Simulation summary

tetragonal ordered Rb0.5Li0.5SnCl3 in P4/mmm, at 3 GPa; DFT-PBE; lattice parameter a: 5.364 Å; unit-cell parameter c: 10.80 Å; crystal density: 2.900 g/cm^3; mean nearest-neighbor separation: 2.888 Å; avg. NN distance at the Sn site (6 neighbors): 2.692 Å
trigonal CaH2O2 in P-3m1, under biaxial strain of -0.75% in the (0001) plane; PBE+D3(BJ); lattice parameter a: 3.561 Å; unit-cell parameter c: 4.776 Å; crystal density: 2.345 g/cm^3; mean nearest-neighbor separation: 1.251 Å; distance from oxygen to the closest atom in its first coordination shell: 0.973 Å; longest center-to-vertex distance in the O coordination polyhedron: 0.973 Å [experiment: unstrained CaH2O2 (Cd(OH)2 type, P-3m1): a = 3.592, c = 4.906 Å (293 K, neutron diffraction); unstrained CaH2O2 (hexagonal, P-3m1): density = 2240 kg/m³ (298 K)]
CaGe2 in P63mc; DFT-PBEsol; lattice parameter a: 3.993 Å; unit-cell parameter c: 10.04 Å; crystal density: 4.438 g/cm^3; mean nearest-neighbor separation: 2.684 Å; shortest Ca nearest-neighbor distance: 2.970 Å
rhombohedral Hf2CN in R-3m, under biaxial strain of +1% in the (0001) plane; DFT-PBEsol; lattice parameter a: 3.251 Å; unit-cell parameter c: 15.67 Å; crystal density: 13.30 g/cm^3; mean nearest-neighbor separation: 2.282 Å; distance from carbon to the closest atom in its first coordination shell: 2.278 Å; longest center-to-vertex distance in the C coordination polyhedron: 2.278 Å
orthorhombic ordered In0.6Al0.4As0.4Sb0.6 in Imm2; DFT-PBE; lattice parameter a: 4.443 Å; b-axis lattice constant: 4.446 Å; unit-cell parameter c: 31.30 Å; crystal density: 4.907 g/cm^3; mean nearest-neighbor separation: 2.681 Å; distance from arsenic to the closest atom in its first coordination shell: 2.558 Å
orthorhombic dizinc stannate in Pbam, under biaxial strain of +1% in the (001) plane; DFT (r2SCAN); lattice parameter a: 5.250 Å; b-axis lattice constant: 9.687 Å; unit-cell parameter c: 3.233 Å; crystal density: 6.332 g/cm^3; mean nearest-neighbor separation: 1.964 Å; distance from oxygen to the closest atom in its first coordination shell: 1.937 Å [experiment: unstrained Zn2SnO4 (spinel, Fd-3m): density = 6.393 g/cm³ (X-ray density)]
rhombohedral AlCu2Ag2 in R3m; DFT-PBEsol; lattice parameter a: 2.785 Å; unit-cell parameter c: 32.05 Å; crystal density: 8.555 g/cm^3; mean nearest-neighbor separation: 2.595 Å; distance from aluminum to the closest atom in its first coordination shell: 2.538 Å; longest center-to-vertex distance in the Al coordination polyhedron: 2.785 Å
cubic niobium(III) nitride in Fm-3m, at 4 GPa; DFT-PBE; lattice parameter a: 4.400 Å; crystal density: 8.338 g/cm^3; mean nearest-neighbor separation: 2.200 Å; distance from nitrogen to the closest atom in its first coordination shell: 2.200 Å; longest center-to-vertex distance in the N coordination polyhedron: 2.200 Å; relative change in volume ΔV/V_0: -1.255 % [experiment: NbN (cubic, Fm-3m) at ambient pressure: a = 4.385 Å (combustion-synthesized powder); NbN (δ, cubic, Fm-3m) at ambient pressure: density = 8.3 g/cm³]
orthorhombic VTiP2 in Imm2, under biaxial strain of +2.4% in the (010) plane; DFT-PBE; lattice parameter a: 3.275 Å; b-axis lattice constant: 3.190 Å; unit-cell parameter c: 11.37 Å; crystal density: 4.493 g/cm^3; mean nearest-neighbor separation: 2.451 Å; distance from phosphorus to the closest atom in its first coordination shell: 2.414 Å
orthorhombic RuTiO4 in Pmn2_1; DFT-PBEsol; lattice parameter a: 3.010 Å; b-axis lattice constant: 9.060 Å; unit-cell parameter c: 4.563 Å; crystal density: 5.684 g/cm^3; mean nearest-neighbor separation: 1.942 Å; distance from oxygen to the closest atom in its first coordination shell: 1.906 Å
rhombohedral Al5In2 in R-3m; DFT-PBE; lattice parameter a: 3.079 Å; unit-cell parameter c: 50.70 Å; crystal density: 4.363 g/cm^3; mean nearest-neighbor separation: 2.891 Å; distance from indium to the closest atom in its first coordination shell: 3.079 Å; longest center-to-vertex distance in the In coordination polyhedron: 3.146 Å
orthorhombic NbPb2LaO6 in Amm2, under biaxial strain of -0.75% in the (001) plane; DFT-PBE; lattice parameter a: 7.985 Å; b-axis lattice constant: 6.526 Å; unit-cell parameter c: 7.136 Å; crystal density: 6.629 g/cm^3; mean nearest-neighbor separation: 2.084 Å; distance from oxygen to the closest atom in its first coordination shell: 1.825 Å
gallium mononitride; DFT-PBEsol; lattice parameter a: 3.183 Å; unit-cell parameter c: 5.185 Å; crystal density: 6.114 g/cm^3; mean nearest-neighbor separation: 1.946 Å [experiment: a = 3.188, c = 5.183 Å (wurtzite), density = 6.1 g/cm³ (298 K)]
ThPt2Ge2 in P4/nmm; DFT (r2SCAN); lattice parameter a: 4.387 Å; unit-cell parameter c: 9.901 Å; crystal density: 13.37 g/cm^3; mean nearest-neighbor separation: 2.646 Å; distance from platinum to the closest atom in its first coordination shell: 2.455 Å; longest center-to-vertex distance in the Pt coordination polyhedron: 2.551 Å
half-Heusler TiCoAs in F-43m; DFT-PBEsol; lattice parameter a: 5.538 Å; crystal density: 7.107 g/cm^3; mean nearest-neighbor separation: 2.398 Å; distance from cobalt to the closest atom in its first coordination shell: 2.398 Å; longest center-to-vertex distance in the Co coordination polyhedron: 2.398 Å
hexagonal tungsten monocarbide, under biaxial strain of +0.5% in the (0001) plane; DFT-PBE; lattice parameter a: 2.939 Å; unit-cell parameter c: 2.845 Å; crystal density: 15.28 g/cm^3; mean nearest-neighbor separation: 2.214 Å; distance from tungsten to the closest atom in its first coordination shell: 2.214 Å; longest center-to-vertex distance in the W coordination polyhedron: 2.214 Å [experiment: unstrained WC (P-6m2): density = 15.7 g/cm³ (pore-free); unstrained WC (WC type, P-6m2): a = 2.907, c = 2.836 Å]